Task: estimate the PET-MAD-S 1.6 (machine-learned potential) result for hexagonal LiHfNO in #187.
Answer: bulk modulus 171 GPa

Task: estimate the CHGNet 0.3.0 (machine-learned potential) result for trigonal DyFe2O6 in #162.
Answer: shear modulus (Hill average) 24.25 GPa, Young's modulus (Hill average) 67.94 GPa, elastic constant C11 154.8 GPa, elastic constant C12 110.3 GPa, elastic constant C13 87.95 GPa and elastic constant C33 148.5 GPa

Task: estimate the r2SCAN meta-GGA result for rhombohedral SrPdH2 in #166.
Answer: lowest optical phonon at the zone centre (negative if imaginary) 92.10 cm⁻¹

Q: What does SevenNet-0 (machine-learned potential) give for tetragonal ZrZnGa2 in #123 (at 1.5 GPa)?
A: The lowest optical phonon at the zone centre (negative if imaginary) is 109.8 cm⁻¹.

Q: What does MN15-L give for monoclinic Ba2OBrI in #12?
A: The calculated band gap is 2.7 eV.

Q: What does SCAN give for tetragonal KNaCdSnS4 in #82?
A: The hole mass (harmonic mean over directions) is 0.964 m_e.

Q: What does HSE06 hybrid DFT give for cubic ScSeCl in #216?
A: The density is 3.915 g/cm³, the mean distance to the nearest neighbour is 2.800 Å, the lattice constant a is 6.466 Å and the mean distance from the Sc site to its 8 nearest neighbours is 2.800 Å.

Q: What does DFT-LDA give for trigonal Si5C in #156 (-0.8% biaxial strain in the (0001) plane)?
A: The density of states within about 0.2 eV of the Fermi level is 0.150 states/eV per atom, the energy relative to the unstrained cell is 1.352 meV/atom and the mean in-plane stress, positive in tension is -1.476 GPa.

Q: What does DFT (PBEsol) give for tetragonal Ti5S4 in #87?
A: The volume is 16 Å³/atom.

Task: estimate the PET-OMat-S (machine-learned potential) result for Hg3S2Se in R3m.
Answer: bulk modulus 46 GPa

Task: estimate the r²SCAN+D3(BJ)-ATM result for orthorhombic Zr3TiN4O2 in #38.
Answer: energy of formation -2.3 eV/atom

Task: estimate the optB86b-vdW result for cubic IrPt7 in #225.
Answer: energy of formation 0.0 eV/atom

Task: estimate the SOGGA result for rhombohedral Na2ScO6Br in #148.
Answer: energy of formation -1.3 eV/atom

Q: What does DFT-LDA give for monoclinic MgNb2S6 in #12 (remark: doubtful: it includes the strain energy of another functional's geometry)?
A: The energy of formation is -0.9 eV/atom.

In experiments on unstrained CdS (P63mc), the volume is 25.12 Å³/atom (diffraction).
Task: estimate the MACE-MPA-0 (machine-learned potential) result for hexagonal cadmium sulfide (+1.5% biaxial strain in the (11-20) plane).
Answer: volume 27 Å³/atom

Task: estimate the DFT-LDA result for CaTaO3 in Imma.
Answer: volume 12 Å³/atom

Task: estimate the DFT (PBEsol) result for rhombohedral Sc6InAlN8 in #160.
Answer: elastic constant C33 432.5 GPa, elastic constant C44 129.1 GPa, Poisson's ratio (Hill average) 0.226, longitudinal speed of sound in a polycrystal 9.028 km/s, transverse speed of sound in a polycrystal 5.373 km/s and elastic Debye temperature 797.0 K

Task: estimate the vdW-DF2 result for tetragonal K2MgGeS4 in #121 (remark: doubtful).
Answer: hole mass (harmonic mean over directions) 1.581 m_e

Q: What does r²SCAN+SOC give for trigonal MgYGaGe2 in #156?
A: The energy of formation is -0.6 eV/atom.

Q: What does HSE06 hybrid DFT give for hexagonal Ge2Si3 in #194?
A: The volume is 18 Å³/atom.

When unstrained CuNbO3 (phase not stated) is measured, the band gap is 2.0 eV (approximate).
Q: What does r2SCAN meta-GGA give for CuNbO3 in R-3 (on the lattice of CuVO3)?
A: The calculated band gap is 1.0 eV.

Q: What does optB88-vdW give for hexagonal VRu3 in #194?
A: The density of states within about 0.2 eV of the Fermi level is 1.397 states/eV per atom.

Q: What does DFT (PBEsol) give for tetragonal SrRuNiSi2 in #119 (remark: without LO-TO splitting)?
A: The top optical phonon is 401 cm-1.

Q: What does DFT (PBEsol) give for monoclinic Mg3HfTi2N6 in #12?
A: The energy of formation is -1.5 eV/atom.